Simulation summary

With r²SCAN, we obtain for Ga1 In1 P2 [Pmn21] a theoretical energy gap of 1.46 eV. When Ga0.5In0.5P (alloy, F-43m) is measured, the band gap is 1.9 eV (298 K, direct, random alloy (disordered Ga/In)).
With GFN1-xTB (tight binding), we obtain for Mo1 S3 Se1 W1 [Cm] (remark: doubtful: it relaxed to a cell whose proportions differ from the given one's by over 8%) a theoretical energy gap of 1.15 eV.
With GW (G0W0 from PBE), we obtain for LiO4I [I41/a] a theoretical energy gap of 4.77 eV.
With GW (G0W0 from PBEsol), we obtain for Al4 S3 Se1 [Pm] a theoretical energy gap of 2.72 eV.
Calculations on Be1 Cd3 S2 Se2 [P3m1] ((11-20) biaxial strain, ε_∥ = +1%, ε_⊥ = 0) with PBE yield a theoretical energy gap of 0.86 eV.
Calculations on orthorhombic TiNiSi [Pnma] (-1.5% uniaxial strain along [010]) with PBE yield a theoretical energy gap of 0.00 eV.
With PBE, we obtain for TlBi2 [P6/mmm] a theoretical energy gap of 0.00 eV. As measured, it has a band gap of 0 eV (a metal, no gap).
With HSE06, we obtain for Swarts reagent (SbF3) [Pm-3m] a theoretical energy gap of 2.47 eV. When SbF3 (Ama2) is measured, the optical gap is 4.3 eV (UV-vis-NIR absorption edge).